DFT results

A C atom (in C4H11O2Si; bonded to 3 H and C) of the adsorbed product of the step O-Si(nPr)(OMe)2* + H2O → O-Si(nPr)(OH)(OMe)* + MeOH (earlier: Si(nPr)(OMe)3 binds at O-H and loses OMe as MeOH) on α-cristobalite SiO2(101) with 4.9 single silanols per nm² (coverage 0.61 per nm²) was studied in HSE06 ΔSCF on r2SCAN+rVV10 geometries (remark: its lab check passed, but had no case like this; the product may have lower forms), where its C 1s XPS peak position on a binding-energy scale zeroed at the adsorbate-free surface's vacuum level and calibrated with one measured line equals 290.09 eV.

the decomposition of adsorbed Mo(HF)NF to adsorbed MoNF and HF over the Mo/N-terminated (001) surface of β-Mo2N was studied in harmonic transition-state theory on optB88-vdW//rev-vdW-DF2 (remark: the same calculation in rev-vdW-DF2 missed its lab check on barriers; a lower minimum than the products' lies just after the saddle; no saddle, as the path falls straight to the products), where its log10 kb (s⁻¹ per site, unit coverages) at 300 °C equals 9.4.

An In atom (bonded to 5 O at 2.06 to 2.20 Å) (the lower in coupling of 2 such) in amorphous In-Ga-Zn-O (In:Ga:Zn = 2:2:1) (defect-free, melt-quenched sample 5) was studied in r2SCAN with semicore states (remark: such values missed their lab check, which had only other elements; a learned potential made the glass), where its ¹¹⁵In quadrupole coupling C_Q (eQV_zz/h) equals -193 MHz.

Within HSE06, a substitutional Mn impurity at the Ga site (MnGa) in CuAu-ordered GaAlAs2 (atomically ordered alloy) (remark: this method missed its lab check) is found to have a max. stable charge state q of 0.00 e and a lowest thermodynamically stable charge state of -1 e.

a freestanding (001)-oriented ZrO2 thin film 6 cation layers thick, cut from the ferroelectric orthorhombic Pca2_1 phase (c is the polar axis, F⁻ adsorption on the positive side and F-for-O substitution on the negative side, each at 2 per 27 Å², sides assigned from the as-cleaved polarization) was studied in one-shot HSE06 on r2SCAN+rVV10 orbitals and geometries (remark: not checked against measurements; the film left that phase as it relaxed, and what it became depends on the search; rough, as the bare film leaves this phase), where its ΔE per added surface charge pair vs. the bare slab (HF consumed, H2O released, ΔE < 0 is favorable) equals -2.931 eV.

(111)-oriented polar orthorhombic Hf0.5Zr0.5O2 (space group Pca2_1) between short-circuited (0001)-oriented ruthenium electrodes (6 cation planes thick, ordered alloy, hcp Ru strained to fit the film, abrupt single-domain model, polarization counted from cubic fluorite, with 1/2 N added for each outermost cation at its top interface, at the top electrode) was studied in PBEsol on r2SCAN+rVV10 geometries (remark: the same calculation in r2SCAN+rVV10 missed its lab check; includes any change in the interface's bonding), where its n-type SBH difference between polarization states (away from minus toward the electrode) equals -0.06 eV.

Within r²SCAN, H at an interstitial site in amorphous In-Ga-Zn oxide (In:Ga:Zn = 3:1:1 at. ratio) (168-atom model no. 4) (remark: a learned potential made the glass; the activation energy is too high, to judge by measurements) is found to have an Em (long-range, from the deepest site), q = +1 of 1.17 eV.

Rh(CH2CHCH2)3 on CH2CHCH2-precovered Rh(111) (3.2 CH2CHCH2/nm²) (slab area 1.57 × 10⁻¹⁴ cm² per cell) was studied in rev-vdW-DF2 (remark: this method missed its lab check on clean surfaces; it may split as it lands; it binds differently on the clean surface), where its adsorption energy relative to that on the clean surface (positive = destabilized) equals 0.85 eV.

Within r2SCAN+rVV10, Mo(CO)6 adsorbed on a full inhibitor layer of methanesulfonic acid (bound by MeSO3H → CH3SO3* + ½ H2; 5.9 per nm²) on clean (110) surface of molybdenum (1.54 nm² of surface per supercell) (remark: not checked against measurements) is found to have a molecular E_ads, negative for exothermic adsorption of -0.49 eV.

L10 CuAu in P4/mmm was studied in r²SCAN (remark: the lattice has imaginary phonons at 295 K in one or more functionals), where its lattice constant a equals 2.8636 Å and its lattice parameter c equals 3.5432 Å. As measured, it has a = 2.8, c = 3.67 Å (X-ray diffraction).

the reaction Ru(CH3)Cp(CO)2* → Ru(CH3)Cp(CO)* + CO* on Ru(0001) was studied in r2SCAN+rVV10//rev-vdW-DF2 (remark: the same calculation in rev-vdW-DF2 missed its lab check; the saddle has no imaginary mode on a rigid slab; it probably has a faster way to split), where its transition-state energy relative to the adsorbed reactant equals 0.21 eV and its saddle-point energy with respect to the gaseous reactant equals -3.13 eV.

Within HSE06 on r2SCAN geometries, an O atom (bonded to 1 Ga and 3 Zn; 3.01 Å from the defect) at an O vacancy (charge 0; the missing O was bonded to 1 Ga and 2 Zn; nearest metals Ga at 1.5 Å, Zn at 1.6 Å, Zn at 2.0 Å, Ga at 3.1 Å and Zn at 3.6 Å) in amorphous Ga-Zn oxide (Ga:Zn = 1:2) (remark: such values missed their lab check; a learned potential made the glass) is found to have a ¹⁷O C_Q of -2.12 MHz.

An ordered monolayer of the alkyne C6H10 (R-C≡CH → RCC* + ½ H2, R = butyl) on pristine (111) facet of Cu (surface density 3.64 molecules per nm², 1 in each cell) was studied in optB88-vdW on rev-vdW-DF2 geometries (remark: not checked against measurements), where its per-molecule reaction energy ΔEr (from the uncoated surface and gaseous reactant, ΔEr < 0 favorable) equals -1.05 eV.

lanthanum sesquioxide in P-3m1 (A-type structure, in shear on (0001) along [-12-10], other stresses relaxed) was studied in GGA-PBEsol (remark: the indices depend on the axes' setting, which may be turned 180° about c from the usual one), where its shear stress (true) at 1.4% applied shear strain equals 0.63 GPa, its shear stress (true) at 3.5% applied shear strain equals 1.51 GPa, its shear stress (true) at 7% applied shear strain equals 2.90 GPa, its shear stress (true) at 10.5% applied shear strain equals 4.07 GPa, its shear stress (true) at 14% applied shear strain equals 4.74 GPa and its shear stress (true) at 17.5% applied shear strain equals 5.00 GPa.

N on O's site in amorphous In-Ga-Zn oxide (In:Ga:Zn = 4:1:1) (at an O site originally bonded to In at 2.05 Å, In at 2.18 Å, In at 2.26 Å, In at 2.46 Å) was studied in HSE06 (remark: a learned potential made the glass; not checked against measurements, and a related check on crystals missed; the RPA puts such levels lower in energy; one site in one model), where its E_CBM - E(+/-) equals 0.35 eV.

the aqueous cleavage of the Si-N bond of Si(NH2)(OH)2-NH2 (a cluster model of silicon nitride) by OH⁻ (3 further explicit waters, etchant at 1 mol/L, associative path) was studied in DLPNO-CCSD(T)/CBS//B3LYP-D4 plus ωB97M-V/SMD solvation (remark: this method missed its lab check; in ωB97M-V/SMD it lies below a neighboring minimum, so is no barrier from that side), where its Gibbs free energy of TS5 (H transfer) relative to the separated reactants at 25 °C equals 14.6 kJ mol⁻¹ and its relative free energy of TS6 (Si-N scission, 25 °C, isolated reactants = 0) equals 10.8 kJ mol⁻¹.